Computed values

Measurements on B4C (R-3m) find a longitudinal speed of sound of 13.89 km/s (ceramic, hot pressed, 97% purity, 99% dense, average of seven samples, ultrasonic pulse-echo), a transverse speed of sound of 8.9 km/s (polycrystal, ultrasonic) and a Debye temperature of 1480 K (polycrystal, from elastic constants, ultrasonic pulse-echo overlap).
Q: What does LDA give for monoclinic B4C [Cm, no. 8]?
A: The longitudinal sound speed is 14.2 km/s, the transverse sound velocity is 8.81 km/s and the Debye temperature is 1504 K.